First-principles data

Formula  Symmetry  Method  Theoretical E_gap [eV]  experiment
MnIn₁₄GeTe₈Se₁₆  P1  HSE06 hybrid DFT  1.71  -
OsSeS  P2₁3  HSE06 hybrid DFT  0.60  -
ordered Hg₀.₅Zn₀.₅Se  I4̄2d  G0W0 with spin-orbit coupling  0.91  -
L10 MnGa  -  r2SCAN meta-GGA  0.00  -
WSi₂N₄  R3m  HSE06 hybrid DFT  2.77  -
CaAl2S4  Fddd  HSE06 hybrid DFT  4.58  optical gap = 4.83 eV (at 13 K, by optical absorption, on a single crystal)
V₂W₂O₁₁  P1̄  r²SCAN+D4  1.39  -
SnP₂O₇ (tin(IV) pyrophosphate)  P6₃/m  HSE06 hybrid DFT  6.38  -
Cu₂SiO₃  P2₁2₁2₁  HSE06 hybrid DFT  3.40  -
SrSi₄O₉  P6̄c2  HSE06 hybrid DFT  6.27  -
Cs₂NiAs₂  Cmcm  HSE06 hybrid DFT  1.57  -
Zr₅In₂C₃H₂  P3m1  r2SCAN meta-GGA  0.00  -